| compound | symmetry | system | experiment | method | volume [Å3/atom] |
|---|---|---|---|---|---|
| Ni3Cu3Sn2 | R-3m | at 2.5 GPa | - | GGA-PBE | 14 |
| ZrSSe | P3m1 | - | - | rev-vdW-DF2 | 24 |
| TiW3 | C2/m | -1% uniaxial strain parallel to [010] | - | EAM (force field) | 16 |
| ScTi3C4 | Cmmm | (010) plane strained biaxially by -1.5% | - | PET-MAD-S 1.6 (machine-learned potential) | 11 |
| W2Mo2S7Se | Pm | (001) plane strained biaxially by -0.8% | - | PBE+D3(BJ) | 17 |
| Cd2ZnSe3 | I-4m2 | - | - | Stillinger-Weber (force field) | 26 |
| KAgO | F-43m | - | KAgO (I-4m2): volume = 22.20 Å³/atom (diffraction) | GGA-PBE | 19 |
| SrP2 | I4/mmm | - | - | GGA-PBE | 25 |
| Li2GaAlO4 | C2221 | (001) plane strained biaxially by +1% | - | SevenNet-0+D3(BJ) (machine-learned potential) | 11 |
| Al2B2N3As | R3m | at 2 GPa | - | PBE+D3(BJ) | 10 |
| cubic perovskite BaZrO3 | - | (111) plane strained biaxially by +2% | unstrained BaZrO3 (Pm-3m): volume = 14.73 Å³/atom (diffraction) | rigid-ion Morse (force field) | 15 |
| Ru7Ir3 | P-6m2 | - | - | SevenNet-0 (machine-learned potential) | 14 |